Simulation summary

Within HSE06+D3, 3R-gallium selenide (+2% axial strain along [1-100] at fixed cross-section) is found to have a wavenumber of the lowest-lying optical phonon at the Brillouin zone centre (negative if imaginary) of 57.54 cm⁻¹.
Within GGA-PBEsol, ScZr2MgN (No. 123) (+1.6% equibiaxial strain in (001)) is found to have a wavenumber of the lowest-lying optical phonon at the Brillouin zone centre (negative if imaginary) of 177.5 cm⁻¹.
Within PET-OMat-S (machine-learned potential), ScCuAg (No. 107) is found to have a wavenumber of the lowest-lying optical phonon at the Brillouin zone centre (negative if imaginary) of 133.2 cm⁻¹.
Within PET-OMAD-S (machine-learned potential), Ga6AlAsSb6 (No. 44) (+0.5% uniaxial strain parallel to [100]) is found to have a wavenumber of the lowest-lying optical phonon at the Brillouin zone centre (negative if imaginary) of 36.66 cm⁻¹.
Within vdW-DF-C09, boron triiodide (No. 176) (external pressure of 4 GPa) is found to have a wavenumber of the lowest-lying optical phonon at the Brillouin zone centre (negative if imaginary) of 49.42 cm⁻¹.
CsHO (No. 36) (+1.5% equibiaxial strain in (001)) was studied in DFT-LDA, where its wavenumber of the lowest-lying optical phonon at the Brillouin zone centre (negative if imaginary) equals 72.29 cm⁻¹.
Ba2AgCu (No. 160) (ε_biax = -3% in the (11-20) plane, all other strains zero) was studied in MACE-MPA-0 (machine-learned potential), where its wavenumber of the lowest-lying optical phonon at the Brillouin zone centre (negative if imaginary) equals 51.49 cm⁻¹.
ScZrW4 (No. 216) was studied in PET-OMAD-S (machine-learned potential), where its wavenumber of the lowest-lying optical phonon at the Brillouin zone centre (negative if imaginary) equals 139.8 cm⁻¹.
BeHgCdTe3 (No. 44) was studied in GGA-PBEsol, where its wavenumber of the lowest-lying optical phonon at the Brillouin zone centre (negative if imaginary) equals 24.67 cm⁻¹.
MgCdZn2O4 (No. 65) (strained +2.25% in shear between [010] and [001]) was studied in SevenNet-0 (machine-learned potential), where its wavenumber of the lowest-lying optical phonon at the Brillouin zone centre (negative if imaginary) equals 24.87 cm⁻¹.
SrCdSi (No. 194) was studied in optPBE-vdW, where its wavenumber of the lowest-lying optical phonon at the Brillouin zone centre (negative if imaginary) equals 37.14 cm⁻¹.
Within EAM (force field), Ti8Mo2NiPt (No. 139) (ε_biax = +1.5% in the (100) plane, all other strains zero) is found to have a wavenumber of the lowest-lying optical phonon at the Brillouin zone centre (negative if imaginary) of 56.52 cm⁻¹.
RbSiH3 (P21/m) was studied in r²SCAN, where its wavenumber of the lowest-lying optical phonon at the Brillouin zone centre (negative if imaginary) equals 53.64 cm⁻¹.
Within HSE, NaLiCdO2 (No. 12) (+0.75% equibiaxial strain in (001)) is found to have a wavenumber of the lowest-lying optical phonon at the Brillouin zone centre (negative if imaginary) of 52.47 cm⁻¹.
Within PET-OMat-S (machine-learned potential), Pt3GeSi2 (Cm) is found to have a wavenumber of the lowest-lying optical phonon at the Brillouin zone centre (negative if imaginary) of 61.59 cm⁻¹.
Within r²SCAN, Mg2SSe (No. 166) is found to have a wavenumber of the lowest-lying optical phonon at the Brillouin zone centre (negative if imaginary) of 137.8 cm⁻¹, a lattice thermal conductivity at room temperature, averaged over x, y and z of 5.519 W m-1 K-1, a c-axis phonon thermal conductivity κ_ph at room temperature of 5.501 W m-1 K-1 and a lattice thermal conductivity (κ_xx + κ_yy + κ_zz)/3 at room temperature with one isotope per element of 5.681 W m-1 K-1.
Within optB88-vdW, PbSnTe2 (R3m) is found to have a wavenumber of the lowest-lying optical phonon at the Brillouin zone centre (negative if imaginary) of 44.31 cm⁻¹.
NaZr2BiTe2 (No. 166) (external pressure of 3 GPa) was studied in GGA-PBEsol, where its wavenumber of the lowest-lying optical phonon at the Brillouin zone centre (negative if imaginary) equals 78.54 cm⁻¹.
SrCaNI (No. 166) was studied in DFT-LDA, where its wavenumber of the lowest-lying optical phonon at the Brillouin zone centre (negative if imaginary) equals 52.66 cm⁻¹.
BaLaBS4 (No. 12) was studied in GGA-PBEsol, where its wavenumber of the lowest-lying optical phonon at the Brillouin zone centre (negative if imaginary) equals 66.28 cm⁻¹, its average ε_∞ equals 5.966 and its isotropically averaged refractive index n(λ → ∞) equals 2.443.
Within PET-OMat-S (machine-learned potential), RuCo2Ag (No. 156) (external pressure of 9 GPa) is found to have a wavenumber of the lowest-lying optical phonon at the Brillouin zone centre (negative if imaginary) of 70.67 cm⁻¹.
Within r²SCAN, AgMg3Zn2 (No. 38) is found to have a wavenumber of the lowest-lying optical phonon at the Brillouin zone centre (negative if imaginary) of 79.70 cm⁻¹.
AlIn3N2PAs (No. 1) (-1% uniaxial strain parallel to [001]) was studied in r²SCAN, where its wavenumber of the lowest-lying optical phonon at the Brillouin zone centre (negative if imaginary) equals 82.23 cm⁻¹.
TiTa2Mo3 (No. 35) was studied in GGA-PBEsol, where its wavenumber of the lowest-lying optical phonon at the Brillouin zone centre (negative if imaginary) equals 53.99 cm⁻¹, its electron-phonon coupling strength λ equals 1.190 and its 300 K electron mean free path equals 4.028 nm.
CoPt2Ni (No. 10) (ε_biax = +2.4% in the (001) plane, all other strains zero) was studied in GGA-PBEsol, where its wavenumber of the lowest-lying optical phonon at the Brillouin zone centre (negative if imaginary) equals 70.29 cm⁻¹.
Within DFT-LDA, ScF3 (Pm-3m) is found to have a wavenumber of the lowest-lying optical phonon at the Brillouin zone centre (negative if imaginary) of 124.0 cm⁻¹, an average ε_∞ of 2.276, an isotropically averaged refractive index n(λ → ∞) of 1.509 and a signed birefringence (n_ε − n_ω) of 0.000. In the lab, ScF3 (Pm-3m) shows a refractive index of 1.401 (at 589 nm, only one index listed).
KLi2AsBr6 (No. 148) was studied in GGA-PBEsol, where its wavenumber of the lowest-lying optical phonon at the Brillouin zone centre (negative if imaginary) equals 56.42 cm⁻¹, its average ε_∞ equals 3.670, its isotropically averaged refractive index n(λ → ∞) equals 1.916 and its signed birefringence (n_ε − n_ω) equals -0.295.
Within HSE, MgHgZn2Te4 (No. 115) (constrained to the CdHgZn2Te4 lattice) is found to have a wavenumber of the lowest-lying optical phonon at the Brillouin zone centre (negative if imaginary) of 30.62 cm⁻¹.
CoSn2 (Fm-3m) (+0.5% biaxial strain in the (001) plane) was studied in GGA-PBEsol, where its wavenumber of the lowest-lying optical phonon at the Brillouin zone centre (negative if imaginary) equals 141.6 cm⁻¹.
GaAl5SbAs5 (No. 156) was studied in HSE, where its wavenumber of the lowest-lying optical phonon at the Brillouin zone centre (negative if imaginary) equals 40.65 cm⁻¹.
Within r²SCAN, cadmoselite (cadmium selenide) (+1.6% equibiaxial strain in (11-20)) is found to have a wavenumber of the lowest-lying optical phonon at the Brillouin zone centre (negative if imaginary) of 34.93 cm⁻¹, a lattice thermal conductivity at room temperature, averaged over x, y and z of 8.579 W m-1 K-1, an in-plane (⊥ c) lattice thermal conductivity at room temperature of 8.280 W m-1 K-1, a c-axis phonon thermal conductivity κ_ph at room temperature of 9.179 W m-1 K-1 and a lattice thermal conductivity (κ_xx + κ_yy + κ_zz)/3 at room temperature with one isotope per element of 8.799 W m-1 K-1. Experimentally, unstrained CdSe (P63mc) has a thermal conductivity of 9 W/(m K) (295 K). Experimentally, unstrained CdSe (hexagonal, P63mc) has a thermal conductivity of 6.9 W/(m K) (single crystal, along c). Experimentally, unstrained CdSe (hexagonal, point group 6mm, P63mc) has a thermal conductivity of 6.2 W/(m K) (single crystal, in the basal plane, 293 K).
Within MACE-MPA-0+D3(BJ) (machine-learned potential), YPSe4 (No. 2) (external pressure of 1.5 GPa) is found to have a wavenumber of the lowest-lying optical phonon at the Brillouin zone centre (negative if imaginary) of 37.32 cm⁻¹.